DFT results

trigonal HgW$_2$S$_4$ (space group P$\bar{3}$m1, No. 164) was studied in r2SCAN, where its calculated bandgap equals 0.3 eV.

orthorhombic ScTi$_2$O$_5$ (space group Cmcm, No. 63) was studied in r2SCAN, where its calculated lowest direct bandgap equals 0.10 eV.

Within r2SCAN, Pd15Se2 (space group P4mm) (remark: the magnetic order is undecided) is found to have a magnetization M of 0.2 μB per atom.

rhombohedral SrCaS$_2$ (space group R$\bar{3}$m, No. 166) was studied in r2SCAN, where its bulk modulus B$_0$ equals 57 GPa.

Si33C31 (space group P-43m) was studied in r2SCAN, where its electronic contribution to the dielectric constant from r2SCAN equals 6.86.

monoclinic Y$_4$MnS$_7$ (space group Cm, No. 8) was studied in r2SCAN, where its bulk modulus B$_0$ equals 77 GPa.

Within an estimate of Ce³⁺'s light (PBEsol ΔSCF and a learned potential's force constants, scaled to measurement), Gd2Si2O7 (space group Pnma) is found to have an estimated Ce³⁺ 5d→4f emission energy of 3.54 eV.

Within r2SCAN, Na3YI2Br4 (space group P21/c) is found to have a magnetization M of 0.0 μB per atom.

cubic ZnSc$_2$Se$_4$ (space group Fd$\bar{3}$m, No. 227) was studied in r2SCAN, where its bulk modulus B$_0$ equals 69 GPa.

Within PBEsol, monoclinic Ti$_2$Al$_3$ (space group C2/m, No. 12) is found to have a modulus of elasticity in shear of 75 GPa and a Young's modulus E of 185 GPa.

monoclinic Cs$_2$In$_2$Sb$_2$As (space group P2$_1$/c, No. 14) was studied in PBEsol, where its enthalpy of formation equals -0.4 eV per atom.

Within r2SCAN+rVV10, trigonal K$_3$CaY$_3$Sc$_6$Ni$_6$Bi$_8$Se$_3$ (space group P3m1, No. 156) is found to have a calculated bandgap of 0.0 eV.

Within an optimally tuned hybrid with spin-orbit coupling, In8SeS5Cl6 (space group Cm) is found to have a calculated bandgap of 3.0 eV.

Within r2SCAN, orthorhombic Zr$_2$Re$_7$N$_{14}$ (space group C222$_1$, No. 20) is found to have a magnetization M of 0.0 μB per atom.

tetragonal Sc$_2$Ti$_3$CN$_4$ (space group I4/mmm, No. 139) was studied in r2SCAN, where its modulus of elasticity in shear equals 194 GPa and its Young's modulus E equals 462 GPa.

Within r2SCAN+rVV10, monoclinic KBa$_{15}$Fe$_8$S$_{32}$ (space group Cm, No. 8) is found to have a magnetization M of 0.0 μB per atom.

trigonal Al$_2$VTe$_4$ (space group P$\bar{3}$m1, No. 164) was studied in r2SCAN+rVV10, where its interlayer sliding barrier equals 1.43 meV/Å^2 and its energy barrier for interlayer sliding at the more resistant gap if two exist equals 1.43 meV/Å^2.

Within r2SCAN, a MnP-type NiGe(011) slab (remark: on (011), S next to Ge and Ni, H to Ge) is found to have a r2SCAN dissociative adsorption energy of H$_2$S (adjacent fragments) of -0.98 eV.

Within r2SCAN, hexagonal Hf$_2$S (space group P6$_3$/mmc, No. 194) (face: (0 0 1)) is found to have a relative area of the {0001} form in the equilibrium morphology of 23 %.

a monoclinic Os$_2$Te$_3$Se(010) slab (space group P2$_1$, No. 4) was studied in r2SCAN+rVV10, where its surface energy per unit area equals 1.3 J/m2.

Within r2SCAN+rVV10, orthorhombic CsLiZn$_{12}$Al$_2$ (space group Amm2, No. 38) is found to have a formation energy ΔE$_{cp}$ relative to the most competing phases of 44 meV atom⁻¹ and a N(E$_F$) of 0.24 per eV per atom.

Within r2SCAN, the (0001) surface of BiGaTeO6 (space group P-31c) (remark: may be polar) is found to have a surface energy per unit area of 2.2 J/m2.

YAlAs2 (space group P3m1) was studied in r2SCAN, where its bulk modulus B$_0$ equals 67 GPa.

tetragonal Pd$_2$Al$_5$ (space group I4/mmm, No. 139) was studied in PBEsol, where its modulus of elasticity in shear equals 40 GPa and its Young's modulus E equals 108 GPa.